According to OFR2, In4Bi (P-3m1) has a volume of 27 Å³ per atom.

According to hybrid DFT (HSE06), ZrZn5 (P2/m) has a volume of 16 Å³ per atom.

According to r2SCAN-L, AuGaO2 (R-3m) (under an applied pressure of 15 GPa) has a volume of 11 Å³ per atom.

At the hybrid DFT (HSE06) level, V6Ga2C (Immm) shows a volume of 13 Å³ per atom.

At the optB86b-vdW level, 1T-NbTe2 (P-3m1) (under an applied pressure of 2 GPa) shows a volume of 25 Å³ per atom. Experiment gives NbTe2 (C2/m) at ambient pressure a volume of 26.20 Å³/atom (diffraction).

According to DFT (r2SCAN), ordered Hg0.25Zn0.75Se (R3m) has a volume of 24 Å³ per atom.

According to hybrid DFT (HSE06), Au8Sn (I4/mmm) has a volume of 18 Å³ per atom.

At the PET-OMat-S (machine-learned potential) level, ScPt2Sn (P4/mmm) shows a volume of 18 Å³ per atom. In the lab, ScPt2Sn (Fm-3m) shows a volume of 17.28 Å³/atom (diffraction).

According to PET-OMAD-S (machine-learned potential), Mg3ZnGe2O8 (R-3m) has a volume of 10 Å³ per atom.

At the DFT (r2SCAN) level, Hf2S (P63/mmc) shows a volume of 19 Å³ per atom.

According to DFT (PBEsol), BaMgZn2Ga2 (P-3m1) has a volume of 22 Å³ per atom.

According to PBEsol+D3, CaH2 (P4_2/mnm) has a volume of 15 Å³ per atom. Experimentally, CaH2 (Pnma) has a volume of 11.98 Å³/atom (diffraction).

According to hybrid DFT (HSE06), stannite-type Cu2ZnGeTe4 (-4.5% uniaxial strain parallel to [110]) has a volume of 27 Å³ per atom.

According to PET-OMat-S (machine-learned potential), SrInAs (P3m1) has a volume of 31 Å³ per atom.

At the MS-B86bl level, Ba2PbF6 (Immm) shows a volume of 20 Å³ per atom.

According to DFT (PBEsol), CaZnC2N4 (R-3m) ((2,2) superlattice) has a volume of 12 Å³ per atom.

According to MACE-MPA-0 (machine-learned potential), PdAgO2 (Pmmm) has a volume of 14 Å³ per atom.

At the DFT (PBEsol) level, In4NAs2Sb (P3m1) shows a volume of 26 Å³ per atom.

At the HISS level, ordered In0.25Ga0.75P0.25Sb0.75 (Pmm2) shows a volume of 27 Å³ per atom.

According to hybrid DFT (HSE06), HfTaGaC (P-3m1) (+1% biaxial strain in the (11-20) plane) has a volume of 15 Å³ per atom.

According to hybrid DFT (HSE06), Ga2AlN2As (Cm) has a volume of 14 Å³ per atom.

According to vdW-DF2, InScAl2Sb4 (I-4) has a volume of 36 Å³ per atom.

According to r2SCAN+D3(BJ), Ti2NbSn (Fm-3m) has a volume of 17 Å³ per atom.

At the mBEEF level, ScGe2 (Cmcm) (biaxially strained by +2% in the (001) plane) shows a volume of 19 Å³ per atom.

According to DFT (r2SCAN), Mn3FeRh2 (P4/mmm) has a volume of 14 Å³ per atom.

At the AM05+U level, 15R-ZnS (biaxially strained by +0.8% in the (0001) plane) shows a volume of 19 Å³ per atom. Measurements on unstrained ZnS (15-layer polytype, R3m) find a volume of 19.85 Å³/atom (diffraction).

According to mBEEF, KSrSb (P6_3/mmc) has a volume of 36 Å³ per atom.

According to hybrid DFT (HSE06), In4NAs2Bi (P3m1) has a volume of 27 Å³ per atom.

At the rev-vdW-DF2 level, Bi2S2BrI (Pmm2) shows a volume of 34 Å³ per atom.

At the PET-MAD-S 1.6 (machine-learned potential) level, Ca3Cd2 (P-3m1) shows a volume of 33 Å³ per atom.

According to DFT (r2SCAN), SrMg2As2 (C2/m) has a volume of 25 Å³ per atom.

At the DFT (r2SCAN) level, palmierite-type Ba3Nb2O8 (R-3m) (-2.4% biaxial strain in the (0001) plane) shows a volume of 17 Å³ per atom. In the lab, unstrained Ba3Nb2O8 (R-3m) shows a volume of 17.29 Å³/atom (diffraction).